First-principles data

In the lab, CdTiO3 (R-3) shows a band gap of 4.03 eV (film, 174.85 nm, UV-Vis transmission). We ran HSE06 on ilmenite CdTiO3 (space group R-3) (-1% biaxial strain in the (0001) plane) and found that its theoretical minimum direct energy gap is 4.771 eV.
We ran PBE on monoclinic O<sub>6</sub>Si<sub>2</sub>Sn (space group C2) (uniaxial strain ∥ [100]: -1%) and found that its ΔE vs. the undeformed cell is 0.285 meV/atom and its σ (uniaxial, tension positive) is -0.431 GPa.
We ran revPBE on a sheet of CoBr2 (+2.4% uniaxial strain along a shortest lattice vector) and found that its EA is 5.49 eV.
When Hf2Zr3MoN6 (space group Cm) is calculated with PET-OMat-S (machine-learned potential), the ΔH<sub>f</sub> is -1.52 eV per atom.
We ran WC on orthorhombic Ge<sub>2</sub>TiV (space group Pmm2) and found that its density of states within about 0.2 eV of the Fermi energy is 0.638 states/eV per atom and its average v<sub>F</sub> is 4.056 10⁵ m/s.
When Bi2AlFeO6 (space group R3, No. 146) is calculated with WC (remark: not the ground state), the average volume per atom is 11.7 A^3/atom.
When rhombohedral CGa<sub>2</sub>S (space group R3m) is calculated with PBEsol, the conduction-band effective mass is 0.31 m_e.
When tetragonal ordered Si<sub>0.5</sub>Ge<sub>0.25</sub>Sn<sub>0.25</sub> (space group P-4m2) ((001)-plane biaxial strain: -1%) is calculated with PBEsol, the average volume per atom is 23.7 A^3/atom.
When rhombohedral ordered Si<sub>3.5</sub>Ge<sub>1.5</sub>C<sub>2</sub> (space group R3m) ((0001) in-plane biaxial strain of -2.25%, no out-of-plane cell relaxation) is calculated with PBE, the density of states within about 0.4 eV of the Fermi energy is 0.242 states/eV per atom, the ΔE vs. the undeformed cell is 11.65 meV/atom and the average in-plane stress (tensile positive) is -5.767 GPa.
When trigonal ordered Cd<sub>0.5</sub>Hg<sub>0.5</sub>S<sub>0.5</sub>Se<sub>0.5</sub> (space group P3m1) is calculated with PBE, the ΔH<sub>f</sub> is -0.38 eV per atom.
When In2GaAlO6 (space group R3) (+2% biaxial strain in the (0001) plane) is calculated with r2SCAN+D4, the conduction-band effective mass is 0.24 m_e.
When GeSi4C5 (space group R3m) (at 0.5 GPa) is calculated with rev-vdW-DF2, the density of states within about 0.2 eV of the Fermi energy is 0.171 states/eV per atom.
We ran r2SCAN on monoclinic O<sub>6</sub>Si<sub>2</sub>Ti (space group C2) (uniaxial strain ∥ [010]: +1%) and found that its cell length a is 9.303 Å, its unit-cell edge length b is 4.962 Å, its lattice constant c is 5.643 Å, its density is 2.551 g/cm³, its average nearest-neighbor distance ⟨d<sub>NN</sub>⟩ is 1.641 Å and its shortest bond length from Ti to its first coordination sphere is 1.808 Å.
We ran vdW-DF on trigonal ordered In<sub>0.5</sub>Ga<sub>0.5</sub>P (space group P3m1) ((0001)-plane biaxial strain: +1.5%) and found that its average volume per atom is 25.7 A^3/atom.
When rhombohedral AgP<sub>2</sub>V (space group R-3m) is calculated with PET-OMat-S (machine-learned potential), the second-order elastic constant C<sub>11</sub> is 129.3 GPa, the second-order elastic constant C<sub>12</sub> is 94.65 GPa, the second-order elastic constant C<sub>13</sub> is 53.61 GPa, the second-order elastic constant C<sub>33</sub> is 161.8 GPa and the second-order elastic constant C<sub>44</sub> is -25.13 GPa.
We ran MACE-MPA-0 (machine-learned potential) on monoclinic ordered Ta<sub>0.5</sub>Nb<sub>0.5</sub>O<sub>2</sub> (space group P2<sub>1</sub>/c) and found that its lowest Γ-point phonon frequency excluding acoustic modes (imaginary reported as negative) is -124.6 cm^-1.